DFT results

With PET-OMat-S (machine-learned potential), we obtain for rhombohedral Ag5AlY2 in R-3m, #166 a volume of 20.4 Å³ per atom.
Calculations on β-Ta in P4_2/mnm, #136 (uniaxial strain ∥ [001]: -2%) with spline MEAM (force field) yield a volume of 18.4 Å³ per atom. Experiment gives unstrained Ta (P-421m) a volume of 18.41 Å³/atom (diffraction).
With MEAM (force field), we obtain for L12 MnNi3 in Pm-3m, #221 (uniaxial strain ∥ [111]: -1%) a volume of 11.2 Å³ per atom. As measured, unstrained MnNi3 (Pm-3m) has a volume of 11.60 Å³/atom (diffraction).
Calculations on SiGe in Pmc21 with AM05 yield a volume of 21.5 Å³ per atom.
With GGA-PBEsol, we obtain for tetragonal NbO2 in I4_1/a, #88 a volume of 11.5 Å³ per atom.
With PET-MAD-S 1.6 (machine-learned potential), we obtain for monoclinic OTi in C2/m, #12 (under biaxial strain of -3% in the (001) plane) a volume of 10.2 Å³ per atom. Measurements on unstrained OTi (C2/m) find a volume of 10.80 Å³/atom (diffraction).
With AM05, we obtain for NaCl-type SSn a volume of 23.9 Å³ per atom. In experiments on it, the volume is 24.39 Å³/atom (diffraction).
With GGA-PBEsol, we obtain for In2GaAlS6 in R3 (R3 order with 12% unlike pairs) a volume of 19.7 Å³ per atom.
With PET-OMat-S (machine-learned potential), we obtain for hexagonal C2NZr3 in P6_3/mcm, #193 a volume of 12.7 Å³ per atom.
Calculations on orthorhombic ordered Hf0.75Zr0.25O2 in Amm2, #38 (uniaxial strain ∥ [010]: -0.8%) with GGA-PBEsol yield a volume of 10.8 Å³ per atom.
With revTPSS, we obtain for orthorhombic ordered CsTlBr1.5Cl1.5 in Fmm2, #42 a volume of 38.1 Å³ per atom.
With MACE-MPA-0 (machine-learned potential), we obtain for orthorhombic CGe4Si4Zr in Imm2, #44 a volume of 20.1 Å³ per atom.